DFT results

According to r2SCAN, cadmium gallate (CdGa2O4) in P-42m, no. 111 has a formation energy of -1.7 eV per atom. When CdGa2O4 (Fd-3m) is measured, the formation enthalpy is -324.1 kcal/mol (298 K). According to PBEsol, RbTlPdF3Br in Pm has a mean electron effective mass of 1.40 electron masses. According to PBEsol+SOC, BaMn2Bi2 in I4/mmm, no. 139 (pressure: 0.5 GPa) has a largest spin moment on one atom of 3.864 μB and a largest orbital moment on one atom, in size of 0.096 μB. Experiment gives BaMn2Bi2 (ThCr2Si2-type, I4/mmm) at ambient pressure an ordered moment of 3.83 μB (single crystal, for Mn, 4 K, single-crystal neutron diffraction). At the optB86b-vdW level, Mg2AgInSe4 in I-42m, no. 121 (ε_biax = +1.5% in the (100) plane) shows a calculated band gap of 1.1 eV. At the HISS level, MgScPtZn in F-43m (remark: without LO-TO splitting) shows a highest zone-center phonon frequency of 277 cm⁻¹. At the r2SCAN level, Ta3PtN in Pm-3m (on the lattice of V3PtN) shows a density of states within about 0.2 eV of the Fermi level of 0.553 states/eV per atom. At the PET-OMat-S (machine-learned potential) level, Nb3Au2 in I4/mmm, no. 139 (+3% strain along the [100] axis, no transverse cell relaxation) shows an energy relative to the unstrained cell of 10.66 meV/atom and a uniaxial stress, positive in tension of 6.134 GPa. According to PBEsol, Sr2Se3 in I4_1md, no. 109 (remark: without LO-TO splitting) has a highest zone-center phonon frequency of 240 cm⁻¹. At the HISS level, Mg3PtCu2 in P4/mmm shows a density of states within about 0.2 eV of the Fermi level of 0.265 states/eV per atom. At the HISS level, TiAgAl in P6_3/mmc, no. 194 shows a density of states within about 0.2 eV of the Fermi level of 0.492 states/eV per atom. At the r2SCAN level, magnesium silicon arsenide (MgSiAs2) in Pna2_1, no. 33 (remark: without LO-TO splitting) shows a highest zone-center phonon frequency of 406 cm⁻¹. According to GAM, Ta2CrCu in Fm-3m, no. 225 (remark: without LO-TO splitting) has a highest zone-center phonon frequency of 255 cm⁻¹. According to HSE06, HfTaRh2 in P-1, no. 2 has a bulk modulus of 218 GPa. At the r2SCAN level, Sr2PbSnO6 in P2_1/c, no. 14 (pressure: 4 GPa) shows a calculated band gap of 1.8 eV. At the HSE06 level, Na2YAgIBr5 in P1, no. 1 shows an elastic Debye temperature of 114.9 K. According to r2SCAN, RbKHgTe in I-4m2 has a volume of 38 Å³ per atom.